Within r²SCAN, CuBSeS (Pna2_1) is found to have a computed energy gap of 2.05 eV.
Within r²SCAN, Ba2PtO (P63/mmc) is found to have a computed energy gap of 1.50 eV.
Within GGA-PBEsol, HfMoRu2P2 (P2_1/m) is found to have a computed energy gap of 0.00 eV.
Au2ScGaO4 (P2/m) was studied in r2SCAN+rVV10, where its computed energy gap equals 1.12 eV.
Within HSE, CaGeCl4 (C2) is found to have a computed energy gap of 4.09 eV.
CuAl2Te3Cl (Cm) was studied in HSE06+D3, where its computed energy gap equals 2.12 eV.
Within HSE, KPmF4 (P4/mmm) (remark: 4f levels left out) is found to have a computed energy gap of 8.91 eV.
Tm2Ni4InGa (Pmm2) was studied in r²SCAN (remark: 4f levels left out), where its computed energy gap equals 0.00 eV.
monoclinic GaAlO3 was studied in DD-r2SCANH with spin-orbit coupling, where its computed energy gap equals 6.79 eV. Measurements on GaAlO3 (alloy, R-3c) find a band gap of 6.45 eV (film, XPS energy-loss onset).
La2GeI2 (R-3m) was studied in r2SCAN+rVV10, where its computed energy gap equals 0.60 eV.
Within HSE, double perovskite LiBa2ReO6 is found to have a computed energy gap of 3.25 eV.
Within GGA-PBE, ZrHgCdIn (Pmmm) is found to have a computed energy gap of 0.00 eV.
α-NaOH (Cmcm) was studied in r²SCAN, where its computed energy gap equals 3.69 eV.
β-PbO (Pbcm) was studied in DD-r2SCANH with spin-orbit coupling, where its computed energy gap equals 3.22 eV. Measurements on it find a band gap of 2.8 eV (massicot).
Within HSE, SbO(AsO4) (C2/c) is found to have a computed energy gap of 4.00 eV.
Ca3Al2As4 (C2/c) was studied in r²SCAN, where its computed energy gap equals 1.44 eV.